Calculated properties

Pd2Ni2SiGe3 (Pm), +3% (001) biaxial strain, out-of-plane dimension fixed / DFT (LDA) / calculated band gap 0.0 eV
SnSi2 (Imma) / DFT-PBE / lattice constant a 4.069 Å / lattice constant b 12.44 Å / lattice constant c 5.875 Å / density 3.905 g/cm³ / mean distance to the nearest neighbour 2.452 Å / shortest distance from Sn to its first shell of neighbours 2.619 Å
VOCl, two-dimensional crystal, biaxial strain ε∥ = +1.2% / DFT (LDA) / magnetic moment 0.7 μB/atom
MgTiO3 (Pm-3m) / rigid-ion Morse (force field) / shear modulus (Hill average) 103.0 GPa / Young's modulus (Hill average) 257.7 GPa / elastic constant C11 295.1 GPa / elastic constant C12 111.1 GPa / elastic constant C44 111.1 GPa / Poisson's ratio (Hill average) 0.251
LiAuCuTl (F-43m) / PET-OMat-S (machine-learned potential) / volume 17 Å³/atom
InAlN2 (P3m1), +2% (0001) biaxial strain, out-of-plane dimension fixed / HSEsol / calculated smallest direct gap 1.830 eV [experimental value: Al0.5In0.5N (alloy, wurtzite, P63mc): optical gap = 2.56 eV (film, sputtered on sapphire, degenerate n-type 10^20-10^21 cm-3, Burstein-Moss shifted)]
YLuTa2O8 (P2) / DFT-PBEsol / electron effective mass 1.75 m_e
alpha-WP2, (100) biaxial strain, ε = -1% / DFT-PBEsol / density of states within about 0.2 eV of the Fermi level 0.282 states/eV per atom / energy relative to the unstrained cell 3.859 meV/atom / mean in-plane stress, positive in tension -4.185 GPa
NiPdSi2 (P21/m) / RPBE / density of states within about 0.2 eV of the Fermi level 0.354 states/eV per atom
Sc2AlGaN4 (Pmmm) / PET-OMat-S (machine-learned potential) / lowest optical phonon at the zone centre (negative if imaginary) 41.18 cm⁻¹
HfNb3S8 (I-42m), on the lattice of HfZr3S8 / AM05 / calculated band gap 0.0 eV
WNbS2Se2 (P3m1) / r2SCAN+rVV10 / density of states within about 0.2 eV of the Fermi level 0.444 states/eV per atom
Pr2Cr2Co15 (C2/m) / DFT-PBE / volume 13 Å³/atom
Li2DyIn (Fm-3m) / DFT-PBE / magnetic moment 1.2 μB/atom
Zn2SSe (P3m1) / HSEsol / calculated smallest direct gap 2.339 eV
Sc4YAlN6 (C2/m) / DFT-PBE / shear modulus (Hill average) 134.3 GPa / Young's modulus (Hill average) 325.8 GPa / Poisson's ratio (Hill average) 0.213 / longitudinal speed of sound in a polycrystal 9.026 km/s / transverse speed of sound in a polycrystal 5.451 km/s
PtNiSi2 (Pmc21) / DFT-PBE / volume 14 Å³/atom
fcc Cd, pressurized to 8 GPa / DFT-PBE / density of states within about 0.2 eV of the Fermi level 0.370 states/eV per atom / shear modulus (Hill average) 7.11 GPa / Young's modulus (Hill average) 20.74 GPa / elastic constant C11 115.3 GPa / elastic constant C12 69.96 GPa / elastic constant C44 2.38 GPa [experimental value: Cd (P63/mmc) at ambient pressure: shear modulus = 24 GPa (polycrystal, cast block, average over directions, torsion); Cd (hcp, P63/mmc) at ambient pressure: Young's modulus = 55 GPa (average)]
Ni2Cu3Co3 (P-6m2) / PET-OMat-S (machine-learned potential) / elastic constant C44 27.14 GPa
ThHg2 (P63/mmc), -3.6% biaxial strain in the (10-10) plane / DFT-r2SCAN (remark: without LO-TO splitting) / highest zone-center phonon 135 cm-1
TaMoN2 (P-6m2) / MACE-MPA-0 (machine-learned potential) / shear modulus (Hill average) 147.1 GPa / Young's modulus (Hill average) 390.9 GPa / elastic constant C11 579.8 GPa / elastic constant C12 265.6 GPa / elastic constant C13 247.8 GPa / elastic constant C33 757.4 GPa
Cs4SnPCl3 (P-6m2) / DFT-PBE / formation energy -1.2 eV/atom
Co2VP2O9 (I4cm) / PBE+U / volume 13 Å³/atom
hexagonal CdTe, +3% (0001) biaxial strain, out-of-plane dimension fixed / DFT-PBE / calculated smallest direct gap 0.420 eV [experimental value: CdTe (P63mc): band gap = 1.47 eV (film, UV-Vis absorption)]
RuV3O8 (Cmmm) / DFT-PBE (remark: doubtful) / density of states within about 0.4 eV of the Fermi level 0.543 states/eV per atom / spin polarisation near the Fermi level 52.19 % / largest spin moment on one atom 0.643 μB
WMo2ReSe8 (Pmm2) / GFN1-xTB (tight binding) (remark: doubtful: it relaxed to a cell whose proportions differ from the given one's by over 8%; without LO-TO splitting) / highest zone-center phonon 298 cm-1
GeInSbTe4 (R3m), cell parameters taken from GeBiSbTe4 / DFT-r2SCAN (remark: doubtful) / density of states within about 0.2 eV of the Fermi level 0.587 states/eV per atom
BiSbSe3, sheet / r2SCAN+D3(BJ) / mean in-plane Young's modulus of the sheet 68.94 N/m
GaBNP (P3m1) / DFT-PBE / formation energy -0.4 eV/atom
MgZnO2 (R3m), pressurized to 6 GPa / DFT-PBE (remark: without LO-TO splitting) / highest zone-center phonon 561 cm-1
TiSnTaTe6, two-dimensional crystal / DFT-r2SCAN / mean distance to the nearest neighbour 2.798 Å / height between the outermost atoms 3.369 Å / lattice constant a 6.954 Å / mean distance from the Te site to its 3 nearest neighbours 2.870 Å
TiVSi2 (Immm) / vdW-DF-cx (remark: doubtful: it includes the strain energy of another functional's geometry) / formation energy -0.5 eV/atom